First-principles data

LDA run on tetragonal ZrOS (P4/nmm), neutral Li interstitial, 24-atom cell finished: calculated largest spacing between adjacent energy levels near the Fermi level = 0.977 eV, calculated electronic gap between occupied and empty levels = 0.000 eV
LDA run on In2PBr (Pmn2_1), nanosheet, 2 monolayers finished: electron affinity = 5.6 eV
HSE06@PBE run on ordered Ga0.5Al0.5As (Cm), (010) surface, 6.0 Å thin film finished: calculated band gap = 1.5 eV
r2SCAN run on ordered InP0.5Sb0.5 (P-4m2) (remark: doubtful: it includes the strain energy of another functional's geometry) finished: ΔH_f = -0.3 eV atom⁻¹
r2SCAN+rVV10 run on NbVO5 (Cm), (010) surface, 9.2 Å thin film finished: ionization potential (IP) = 7.0 eV
PBEsol run on InGaZnO4 (R3m), Pb substitutional on Ga (Pb_{Ga}), 1-in-4 replacement (remark: doubtful) finished: net spin magnetisation per cell = 0.115 Bohr magnetons, largest local magnetic moment (spin contribution) = 0.025 Bohr magnetons
PBEsol run on SnGe2N4 (Imma) finished: volume = 11 Å³/atom
RPBE run on HfZrSeS3O2, nanosheet, biaxially strained in-plane by -2% (remark: doubtful) finished: electron affinity = 4.0 eV
r2SCAN run on MoOSe (P2_13), (001) surface, 5.6 Å thin film (remark: doubtful: the cells may differ in a second way, such as a distortion that only some of them made, so their differences needn't come from the stated change) finished: γ_surf = -0.2 J/m2
PBE+SOC run on TaW2S6, nanosheet finished: DOS near E_F (about ±0.4 eV) = 0.338 states/eV per atom
PBE run on Y2Sc3AlN6 (C2/m) finished: bulk elastic modulus = 183 GPa
GFN1-xTB (tight binding) run on ordered Si0.5Ge0.5 (Iba2) finished: DOS near E_F (about ±0.4 eV) = 0.153 states/eV per atom, ΔH_mix from the Ia-3 end members Si and Ge = -70.14 meV/atom
HSE06@PBE run on MoSTe (Cm), nanosheet, 3 monolayers (remark: doubtful) finished: ionization potential (IP) = 5.5 eV
r2SCAN+SOC run on RuCuAl4 (I422), (100) surface, 5.9 Å thin film (remark: doubtful: it includes the strain energy of another functional's geometry) finished: γ_surf = 1.8 J/m2
rev-vdW-DF2 run on 2H-MoTe2 (P63/mmc), neutral Mo-on-Te antisite, under -2% of biaxial strain in the (0001) plane, 24-atom cell finished: average outward breathing displacement of the defect's nearest neighbours = -0.148 Å, max. displacement of host atoms = 0.149 Å
HSE06@PBE run on ordered MoS1.5Se0.5 (P2_1/m) finished: calculated largest spacing between adjacent energy levels near the Fermi level = 1.278 eV, calculated electronic gap between occupied and empty levels = 1.278 eV [measured: MoS1.5Se0.5 (alloy, P63/mmc): optical gap = 1.79 eV (1 layer, photoluminescence)]